Computed values

| Compound | Symmetry | Theory | Electronic permittivity | measured |
|---|---|---|---|---|
| beta-gallium(III) oxide | - | r2SCAN | 3.76 | electronic permittivity = 3.72 (square of refractive index) |
| alpha-tin monosulfide | Pnma | RPBE | 9.09 | electronic permittivity = 19 (single crystal, along b, 300 K, oscillator fit to polarised far-infrared reflectivity) |
| perovskite potassium cobalt fluoride | - | PBE+D3 | 3.05 | electronic permittivity = 2.18 (infrared reflectivity fit) |
| yttrium aluminum garnet (YAG) | - | PBE+D3 | 3.63 | electronic permittivity = 3.5 (garnet) |
| Ca2AlNbO6 | P21/c | RPBE | 4.56 | - |
| defect stannite HgIn2Te4 | - | PBE+D3 | 12.5 | electronic permittivity = 8.53 (defect stannite, single crystal, along c, 300 K, infrared reflectivity) |
| barium magnesium fluoride | Cmc21 | PBE | 2.27 | - |
| NdScO3 | Pnma | PBE+D3 | 4.90 | - |
| paraelectric antimony sulfoiodide | Pnma | PBE+D3 | 10.9 | SbSI (phase not stated): electronic permittivity = 10 (along c, 295 K) |
| chalcopyrite zinc germanium phosphide | I-42d | RPBE | 12.1 | electronic permittivity = 10.07 (chalcopyrite) |
| BaCuB2O5 | C2 | PBEsol | 4.16 | - |
| orthorhombic iodine | - | HSE06 | 5.97 | - |